Simulation summary

Calculations on ScCo₃B₂ (P6/mmm, no. 191) with r2SCAN yield a bulk modulus B_0 of 230 GPa. With r2SCAN+rVV10, we obtain for scheelite-type BaMoO₄ (I4₁/a, no. 88) a bulk modulus B_0 of 68 GPa. In experiments on it, the bulk modulus is 56 GPa (scheelite, high-pressure synchrotron powder X-ray diffraction). With r2SCAN+rVV10, we obtain for SrZrGeO5 (C2/c) a bulk modulus B_0 of 110 GPa. Calculations on TaV₂W₂ (I4/mmm, no. 139) with r2SCAN yield a bulk modulus B_0 of 241 GPa. Calculations on LaPtBH (P4/nmm, no. 129) with r2SCAN yield a bulk modulus B_0 of 116 GPa. With r2SCAN+rVV10, we obtain for Tl3TmTe6 (C2/m) a bulk modulus B_0 of 32 GPa. With r2SCAN, we obtain for LiRhSn₄ (I4/mcm, no. 140) a bulk modulus B_0 of 72 GPa. With r2SCAN, we obtain for GeSiP₂N₆ (C2/c, no. 15) a bulk modulus B_0 of 268 GPa. With PBE, we obtain for LiPt (P6̄m2, no. 187) a bulk modulus B_0 of 115 GPa. With PBE, we obtain for VMoN₂ (P6₃/mmc, no. 194) a bulk modulus B_0 of 343 GPa. Calculations on Eu3CuBe2Ge3 (P-6m2) with r2SCAN yield a bulk modulus B_0 of 65 GPa. Calculations on EuAuP (P6₃/mmc, no. 194) with r2SCAN yield a bulk modulus B_0 of 77 GPa.